First-principles data

PBEsol predicts that alpha-quartz SiO2 (P3221) (at 3 GPa) (remark: without LO-TO splitting) has a maximum zone-center phonon frequency (no LO-TO splitting) of 1128 1/cm. Experiment gives SiO2 (P3221) at ambient pressure a highest zone-centre phonon of 1157 cm⁻¹ (1.5 K, infrared reflectivity fit).

RPBE+D3 gives HAsSe₃ (R3̄) (remark: doubtful: it includes the strain energy of another functional's geometry) a ΔEf of 0.28 eV/atom.

PBEsol gives Zr₃Si₃P₈ (P6̄) a calculated density of 3.841 g/cc, a mean nearest-neighbour distance of 2.357 Å, a unit-cell parameter a of 9.224 Å, a c lattice constant of 3.554 Å and a mean first-shell distance ⟨R⟩ for the P site of 2.358 Å.

GFN1-xTB (tight binding) gives bulk Janus 3R-MoSSe (at a pressure of 1 GPa) (remark: doubtful: it relaxed to a cell whose proportions differ from the given one's by over 8%) an average volume per atom of 18.3 Å^3/atom.

WC predicts that B2 VRu (under biaxial strain of +2% in the (001) plane, other dimensions fixed) has a mean density of states in a window of roughly ±0.2 eV centred on EF of 1.598 states/eV per atom and a mean magnitude of the group velocity on the Fermi surface of 3.002 10⁵ m/s.

PBE predicts that InGaP₂ (P3m1) has a Voigt–Reuss–Hill shear modulus of 37.83 GPa, a Hill Young's modulus EH of 95.11 GPa, a single-crystal elastic constant C11 of 117.3 GPa, a single-crystal elastic constant C12 of 41.85 GPa and a single-crystal elastic constant C13 of 31.00 GPa.

PBE predicts that Sr2HfSnO6 (I4/m) has a conduction-band effective mass of 0.38 m_0.

PBEsol gives Hf₂TaC₃ (I4/mmm) an average volume per atom of 11.8 Å^3/atom.

PBEsol gives TaMo₃N₄ (R3̄m) (at a pressure of 1.5 GPa) a mean density of states in a window of roughly ±0.2 eV centred on EF of 0.625 states/eV per atom.

SevenNet-l3i5 (machine-learned potential) predicts that MoSTe (R3m) (remark: doubtful: it includes the strain energy of another functional's geometry) has a ΔEf of -0.47 eV/atom.

SevenNet-l3i5 (machine-learned potential) gives Mo2GeC (P3m1) (remark: doubtful: it relaxed to a cell whose proportions differ from the given one's by over 8%) an average volume per atom of 16.4 Å^3/atom.

LDA (VWN) gives Cr₃Si (Pm3̄n) (+2% equibiaxial strain in (110)) a mean density of states in a window of roughly ±0.2 eV centred on EF of 0.716 states/eV per atom.

r2SCAN gives VTaO4 (Cmc21) (at 10 GPa) a unit-cell parameter a of 3.604 Å, a unit-cell parameter b of 15.11 Å, a c lattice constant of 4.979 Å, a calculated density of 7.247 g/cc and a mean nearest-neighbour distance of 1.902 Å.

PBE predicts that Fe9Pt2Pd (P4/mmm) (+4.5% biaxial strain in the (100) plane, other dimensions held) has a mean nearest-neighbour distance of 2.681 Å, a smallest first-neighbour distance of iron of 2.681 Å and a longest Fe bond length in the first coordination shell of 2.774 Å.

SCAN gives SbBiSe2Te (R3m) (remark: doubtful: the gap is so narrow that the bands may be inverted) a conduction-band effective mass of 0.13 m_0.

HSE06 gives Sr₂FeO₃Cl (P4/nmm) (nonmagnetic calculation) a calculated Eg of 0.00 eV.

PET-OMat-S (machine-learned potential) gives Ge₂SnN₄ (R3m) a ΔEf of 0.11 eV/atom.

PBEsol gives HfMoN₂ (P3̄m1) (P3̄m1 ordering, 8% unlike pairs) an average volume per atom of 10.7 Å^3/atom.

HSE06@PBE predicts that LiF has a calculated Eg of 11.63 eV. Measurements on LiF (Fm-3m) find a band gap of 14.0 eV (rock-salt, approximate).

SevenNet-l3i5 (machine-learned potential) gives Mn₄N (Pm3̄m) a Voigt–Reuss–Hill shear modulus of 87.62 GPa, a Hill Young's modulus EH of 225.6 GPa, a single-crystal elastic constant C11 of 402.0 GPa, a single-crystal elastic constant C12 of 64.00 GPa and a single-crystal elastic constant C44 of 54.61 GPa.

r2SCAN gives Li₃Mg₃Ag₂ (Amm2) a mean density of states in a window of roughly ±0.2 eV centred on EF of 0.327 states/eV per atom.

PBEsol predicts that Mo₃Ga (Pm3̄n) (at the lattice parameters of Cr₃Ga) has a mean density of states in a window of roughly ±0.2 eV centred on EF of 0.269 states/eV per atom.

PBE+U gives Cs4HgNi3F12 (Cmmm) a magnetic moment per atom of 0.10 Bohr magnetons per atom.

PBE predicts that HgZnSSe (Pmm2) has a calculated density of 6.232 g/cc, a mean nearest-neighbour distance of 2.470 Å, a unit-cell parameter a of 4.089 Å, a unit-cell parameter b of 4.142 Å, a c lattice constant of 5.932 Å and a ⟨dNN⟩ (Hg site, 4-fold coordination) of 2.639 Å.